Computed values

Formula & Symmetry & Case & Method & Remark & Top optical phonon [cm-1] & lab value \\
\hline
IrRbS$_2$ & R-3m, #166 & at the lattice parameters of KIrS$_2$ & DFT-PBEsol & without LO-TO splitting & 355 & - \\
AgLaSr$_2$F$_8$ & I4/mmm, #139 & - & DFT-r2SCAN & without LO-TO splitting & 403 & - \\
NaS$_3$ (sodium hexasulfide) & Imm2, #44 & - & DFT-r2SCAN & without LO-TO splitting & 561 & - \\
GaAuYHg & F-43m, #216 & - & PET-OMat-S (machine-learned potential) & without LO-TO splitting & 139 & - \\
gamma′-trinickel aluminide & - & under biaxial strain of +1.2% in the (110) plane & DFT-r2SCAN & without LO-TO splitting & 343 & - \\
Pt$_4$YMg & F-43m, #216 & at the lattice parameters of MgYNi$_4$ & HSEsol & without LO-TO splitting & 425 & - \\
K$_3$CsCl$_4$ & Cmmm, #65 & under biaxial strain of +1.5% in the (010) plane & DFT-PBEsol & without LO-TO splitting & 154 & - \\
SrRu2O6 & P-31m & -1.5% biaxial strain in the (0001) plane & DFT-r2SCAN & without LO-TO splitting & 658 & unstrained SrRu2O6 (layered hexagonal, Ru honeycomb, P-31m): highest zone-centre phonon = 632.5 cm⁻¹ (powder, 300 K, polarized Raman) \\
PtWTaTi & F-43m, #216 & - & DFT-HSE06 & without LO-TO splitting & 239 & - \\
Sc2SnN & R-3m & - & SevenNet-0 (machine-learned potential) & without LO-TO splitting & 378 & - \\
alpha-tin & Fd-3m, #227 & - & HISS & without LO-TO splitting & 203 & Sn (alpha (diamond cubic), Fd-3m): highest zone-centre phonon = 196.7 cm⁻¹ (film, 300 K, Raman mapping) \\
Pb3CdSe2Te2 & R-3m & - & PET-OMAD-S (machine-learned potential) & without LO-TO splitting & 143 & - \\
Cd2Hg2SSe3 & P3m1 & - & DFT (LDA) & without LO-TO splitting & 264 & - \\
Mo2SiP & P4mm & - & DFT-PBEsol & without LO-TO splitting & 373 & - \\
ZrS2 & P63mc & -3% biaxial strain in the (0001) plane & BEEF-vdW & without LO-TO splitting & 358 & unstrained ZrS2 (1T trigonal, P-3m1): highest zone-centre phonon = 334 cm⁻¹ (300 K, micro-Raman spectroscopy) \\
GaAu$_2$LuS$_4$ & I-4, #82 & - & DFT-HSE06 & without LO-TO splitting & 348 & - \\